Simulation summary

## Fe2RhPt2 (C2/m)
r2SCAN results
calculated band gap: 0.0 eV

## NiPtCuIn (F-43m)
r2SCAN results
mean Bader basin volume (Ni): 11.6 Å³
mean Bader basin volume (Pt): 19.1 Å³
mean Bader basin volume (Cu): 11.3 Å³
mean Bader basin volume (In): 14.5 Å³

## AgPbICl2 (P21/m)
r2SCAN+rVV10 results
electron mass within layers: 0.65 m_e
electron density of states mass: 0.85 m_e
effective density of conduction states at 300 K: 2e+19 per cm³
distance to the next conduction band: 0.38 eV
hole mass: 0.80 m_e
hole mass within layers: 0.64 m_e

## RbHgF4 (C2/c)
HSE06 results
calculated band gap: 2.2 eV

## τ-B<sub>6</sub>Ni<sub>21</sub>Sb<sub>2</sub>
r2SCAN results
net spin moment (with spin-orbit coupling): 1.04 μB per formula unit

## BaC<sub>2</sub>F<sub>2</sub>O<sub>6</sub>Pb<sub>2</sub> (R-3m, #166)
r2SCAN+SOC results
valence spin splitting: 0.00 meV
valence spin splitting coefficient α: 0.00 eV Å
conduction spin splitting: 0.00 meV
conduction spin splitting coefficient α: 0.00 eV Å

## La<sub>2</sub>Rh<sub>4</sub>Si<sub>3</sub>Ti (P-4m2, #115)
r2SCAN results
electrons per atom (filled shells, Rh 4d): 8.3
band centre from the Fermi level (filled shells, Rh 4d): -3.13 eV
electrons per atom (filled shells, Si 3p): 2.8
band centre from the Fermi level (filled shells, Si 3p): -3.48 eV

## AuYb<sub>2</sub> (Pnma, #62)
r2SCAN results
calculated band gap with spin-orbit coupling: 0.00 eV

## selenium disulfide (SeS<sub>2</sub>) (C2, #5)
r2SCAN+rVV10 results
mean Bader basin volume (Se): 29.0 Å³
mean Bader basin volume (S): 26.0 Å³

## IrRh<sub>5</sub> (C2/m, #12)
r2SCAN results
shear modulus: 175 GPa
Young's modulus: 440 GPa
Poisson ratio: 0.25
density: 14.2 g/cm³
hydrostatic bulk modulus: 299 GPa
universal anisotropy index: 0.25

## Ca<sub>3</sub>NiPd<sub>2</sub>Pt<sub>6</sub> (R-3m, #166)
r2SCAN results
electrons per atom (filled shells, Ni 3d): 8.8
band centre from the Fermi level (filled shells, Ni 3d): -1.91 eV
electrons per atom (filled shells, Pd 4d): 9.5
band centre from the Fermi level (filled shells, Pd 4d): -2.55 eV
electrons per atom (filled shells, Pt 5d): 9.1
band centre from the Fermi level (filled shells, Pt 5d): -3.28 eV

## AlBa<sub>4</sub>Bi<sub>8</sub> (Pmm2, #25)
r2SCAN+rVV10 results
mean Bader basin volume (Ba): 29.0 Å³
mean Bader basin volume (Al): 16.5 Å³
mean Bader basin volume (Bi): 41.1 Å³

## Au<sub>2</sub>Ge<sub>2</sub>Mg<sub>2</sub>Sr (R-3m, #166)
r2SCAN results
interband ε2 (3 eV): 9.9
interband ε2 (5 eV): 7.8

## HfIr<sub>2</sub>SrTi (I-4m2, #119)
r2SCAN results
mean Bader charge (Sr): 1.35 e
mean Bader charge (Hf): 1.48 e
mean Bader charge (Ti): 1.35 e
mean Bader charge (Ir): -2.09 e

## Br<sub>8</sub>Mn<sub>3</sub>Sn (R-3m, #166)
r2SCAN+U+rVV10 results
mean Bader basin volume (Mn): 12.6 Å³
mean Bader basin volume (Sn): 22.1 Å³
mean Bader basin volume (Br): 35.4 Å³

## FePd<sub>9</sub>Ta<sub>2</sub> (P4/mmm, #123)
r2SCAN results
states at the Fermi level per eV per atom of its element (Ta 5d): 0.65
states at the Fermi level per eV per atom of its element (Fe 3d): 0.27
states at the Fermi level per eV per atom of its element (Pd 4d): 0.073

## Fe<sub>5</sub>PdPt<sub>6</sub> (Cmmm, #65)
r2SCAN results
sizes of spin moments (with spin-orbit coupling, Pd): 0.32 μB
sizes of spin moments (with spin-orbit coupling, Pt): 0.43 μB
net spin moment (with spin-orbit coupling): 19.13 μB per formula unit

## Pt<sub>6</sub>YZr (P4/mmm, #123)
r2SCAN results
unscreened plasma energy of free electrons: 3.97 eV
lowest plasmon: 12.97 eV
sunlight absorbed by an opaque piece: 45 %
daylight through a 10 nm film: 11 %
width of hyperbolic range: 0.00 eV
mean interband ε2 from 800 to 2500 nm: 13

## Ge<sub>2</sub>InLiO<sub>6</sub> (C2/c, #15)
r2SCAN results
mean Bader basin volume (Li): 3.5 Å³
mean Bader basin volume (In): 11.6 Å³
mean Bader basin volume (Ge): 7.7 Å³
mean Bader basin volume (O): 15.1 Å³

## ErK<sub>3</sub>O<sub>12</sub>S<sub>3</sub> (Pc, #7)
r2SCAN results
volume: 15 Å³ per atom
measured: volume 15.02 Å³/atom (diffraction)

## AsHgP (P-1, #2)
r2SCAN+rVV10 results
field gradient Vzz (As): -7.90 ×10²¹ V/m²
field gradient's asymmetry (As): 0.89
quadrupole coupling size (As): 59.4 MHz
highest NQR line (As): 33.4 MHz
field gradient Vzz (P): -4.68 ×10²¹ V/m²
field gradient's asymmetry (P): 0.32

## Br<sub>2</sub>PdS (P-1, #2)
r2SCAN+rVV10 results
mean Bader charge (Pd): 0.44 e
mean Bader charge (S): -0.05 e
mean Bader charge (Br): -0.20 e

## Sc3Au4Al7 (C2/m)
r2SCAN results
shear modulus: 54.4 GPa
Young's modulus: 141 GPa
Poisson ratio: 0.29
density: 7.43 g/cm³
hydrostatic bulk modulus: 113 GPa
universal anisotropy index: 0.24

## weberite-type Dy<sub>3</sub>O<sub>7</sub>Ta (C222<sub>1</sub>, #20)
HSE06 results
remark: 4f levels left out
calculated least direct gap: 5.36 eV
calculated band gap with spin-orbit coupling: 5.02 eV
calculated least direct gap with spin-orbit coupling: 5.26 eV

## Br<sub>8</sub>LiNaPu<sub>2</sub> (P2/m, #10)
r2SCAN+U results
nearest neighbours (Li–Br): 2.75 Å
nearest neighbours (Pu–Br): 2.84 Å
nearest neighbours (Na–Br): 2.94 Å

## Au<sub>2</sub>Mn (I4/mmm, #139)
r2SCAN results
absorption of a small sphere in water (400 to 700 nm): 25 μm²/μm³
absorption of a small sphere in water (700 to 1350 nm): 7.0 μm²/μm³

## CrNpS<sub>6</sub>Sr<sub>2</sub> (P2<sub>1</sub>/c, #14)
r2SCAN results
quadrupole coupling size (Cr): 3.09 MHz
highest NQR line (Cr): 1.56 MHz

## NbRhTa<sub>2</sub> (Fm-3m, #225)
r2SCAN results
mean Bader charge (Ta): 0.75 e
mean Bader charge (Nb): -0.02 e
mean Bader charge (Rh): -1.47 e

## C<sub>13</sub>H<sub>14</sub>Cl<sub>2</sub>N<sub>2</sub>Pb (P2<sub>1</sub>/m, #11)
r2SCAN+rVV10 results
elastic constant (C46): -0.3 GPa

## AuF<sub>5</sub>Zn (P-1, #2)
r2SCAN results
calculated least direct gap: 2.38 eV
calculated band gap with spin-orbit coupling: 2.17 eV

## K2Np3VO12 (C2/m)
r2SCAN shifted to the HSE06 gap results
refractive index at long wavelengths: 2.06
electronic permittivity: 4.25
refractive index at 589 nm: 2.15
birefringence at long wavelengths: 0.056
birefringence at 589 nm: 0.065
onset of direct absorption at 1 per μm: 2.73 eV

## palladium disulfide (PdS<sub>2</sub>) (Pnnm, #58)
r2SCAN results
states at the Fermi level per eV per atom of its element (Pd 4d): 0.60
states at the Fermi level per eV per atom of its element (S 3p): 0.36